When the MnPt3Cu(001) surface (#63) (3.9 Å thick film) is calculated with r²SCAN+rVV10 (remark: not the ground state), the density of states within about 0.2 eV of the Fermi level is 0.773 states/eV per atom, the spin polarisation near the Fermi level is 3.30 % and the largest spin moment on one atom is 4.388 μB. We ran LDA on a mercury-on-indium substitution (Hg(In)) (next to 4 Ga and 8 In) in In6GaBi (#123) (on 1 of 24 sublattice sites) (remark: doubtful) and found that its density of states within about 0.4 eV of the Fermi level is 0.427 states/eV per atom. When Hf3Se2Te4 (#156) is calculated with r²SCAN+D3(BJ), the lattice constant a is 3.892 Å and the lattice constant c is 19.77 Å. We ran SevenNet-l3i5 (machine-learned potential) on the NbRu2Fe(110) surface (#123) (4.4 Å thick film) and found that its surface energy is 1.75 J/m2. When K substituting for Sr in Sr2Ca3LaTe6 (C2/m) (1 in 6) is calculated with PBEsol, the density of states within about 0.4 eV of the Fermi level is 0.210 states/eV per atom. When Rb2NaMnO4 (#11) is calculated with HSE06, the computed widest gap near the Fermi level is 3.685 eV, the computed gap between filled and empty levels is 3.685 eV and the largest spin moment on one atom is 1.633 μB. When ScPo (#194) is calculated with r2SCAN, the volume is 28.1 Å³/atom. Measurements on it find a volume of 26.50 Å³/atom (diffraction). We ran HSE06 on the Fe5Al2(0001) surface (#166) (11.6 Å thick film) and found that its net magnetic moment is 1.95 μB/atom.